formula; space group; case; functional; cell volume per atom [Å³ per atom]; measured
trigonal Zr6C2N; P-31m; -; DFT (PBEsol); 16.5; -
CuGa3As2Se2; P-4m2; at 1.5 GPa; DFT (LDA); 21.3; -
HfRhPdZn; I-4m2; -; hybrid DFT (HSE06); 15.5; -
rhombohedral BeCd4Te5; R3m; +2% uniaxial strain along [0001]; DFT (r2SCAN); 33.0; -
trigonal GaSbNP; P3m1; -; HISS; 18.5; -
InGaMgO4; Imma; -; optB88-vdW+U; 11.9; -
Hg5S4Se; I4/mmm; -; hybrid DFT (HSE06); 21.5; -
MgSbAs; I212121; -; DFT (r2SCAN); 27.3; -
orthorhombic In2TlMo3Hf6; Cmmm; -; hybrid DFT (HSE06); 20.1; -
cubic Cu4AuRh; F-43m; -; DFT (PBEsol); 12.6; -
YLi4Ag; F-43m; -; DFT (PBEsol); 18.0; -
Be; P63/mmc; -; PET-OMAD-S (machine-learned potential); 7.8; volume = 8.11 Å³/atom (diffraction)